First-principles data

Sc2GaN3 in P-3m1, trigonal, (10-10) face, 8.1 Å thin film by GGA-PBE -> EA 3.18 eV
2H-tungsten(IV) telluride in P63/mmc, hexagonal, 2D form, 2-layer stack by rVV10 (remark: doubtful) -> conduction-band effective mass 0.32 m_0
NbSn2S6 in P-3m1, In substituting for Sn, 25% In by PBE+D3(BJ) -> a 3.547 angstrom, unit-cell edge length c 17.29 angstrom, average distance from the dopant site to its 6 nearest neighbors 2.589 angstrom, relative variation of the volume per atom -0.551 %
low cristobalite (silicon(IV) oxide), (100) face, 5.1 Å thin film by HSE06@PBE -> computed minimum direct band gap 7.504 eV [observed: bulk SiO2 (P42/mnm): optical gap 8.75 eV (single crystal, 290 K, optical absorption threshold)]
bismuth oxyselenide (Bi2O2Se) in I4/mmm, tetragonal, (101) face, 11.2 Å thin film by HSEsol -> computed energy gap 2.02 eV
HfTi2NiSi4 in Pm, monoclinic by vdW-DF-cx -> DOS near EF (about ±0.4 eV) 0.553 states/eV per atom
Tl4TiSnF12 in P-3m1, trigonal by DFT-LDA -> computed maximum gap around the Fermi energy 3.565 eV, computed energy gap between occupied and unoccupied states 3.565 eV
dimagnesium silicide (Mg2Si) in Fm-3m, cubic, neutral magnesium vacancy, 24-site supercell by r²SCAN (remark: doubtful) -> net spin magnetization integrated over the cell 0.294 μ_B, highest spin magnetic moment among all atomic sites 0.019 μ_B